{"formula": "Sb2Ni4O9", "sg": "P2_1", "xc": "r2SCAN meta-GGA", "largest spin moment on one atom [μB]": 1.780}
{"formula": "K3V2SbO6", "sg": "C2/m", "xc": "r2SCAN meta-GGA", "largest spin moment on one atom [μB]": 2.510}
{"formula": "Zn2V3O8", "sg": "P31c", "xc": "r2SCAN meta-GGA", "largest spin moment on one atom [μB]": 1.010}
{"formula": "Ag2Co3F8", "sg": "R-3m", "xc": "GGA-PBEsol", "largest spin moment on one atom [μB]": 2.605}
{"formula": "NiClI", "case": "atomically thin sheet, under an in-plane biaxial strain of +1.2%", "xc": "GGA-PBEsol", "remark": "doubtful", "largest spin moment on one atom [μB]": 1.318, "energy relative to the unstrained cell [meV/atom]": 1.606}
{"formula": "K2NiV2O7", "sg": "P2", "xc": "PBE+U", "largest spin moment on one atom [μB]": 1.790}
{"formula": "LiLaCr2O6", "sg": "Pmc2_1", "xc": "r2SCAN meta-GGA", "largest spin moment on one atom [μB]": 2.180}
{"formula": "EuLa2Te4", "sg": "I-42d", "xc": "PBE+U", "largest spin moment on one atom [μB]": 6.740}
{"formula": "NaFe11O17", "sg": "Cm", "xc": "PBE+U", "largest spin moment on one atom [μB]": 4.270}
{"formula": "β-CrPO4", "sg": "Cmcm", "case": "under biaxial strain of -1.5% in the (001) plane", "xc": "PBE0", "remark": "not the ground state", "largest spin moment on one atom [μB]": 2.891, "experiment": "unstrained CrPO4 (Cmcm): ordered moment = 2.55 μB (for Cr, 5 K, powder neutron diffraction)"}
{"formula": "Hf3Cr2Ga3", "sg": "P6_3/mcm", "xc": "GGA-PBE", "largest spin moment on one atom [μB]": 1.570}
{"formula": "LiVF4", "sg": "I41/a", "case": "spins alternating (001) planes", "xc": "GGA-PBEsol", "largest spin moment on one atom [μB]": 1.549}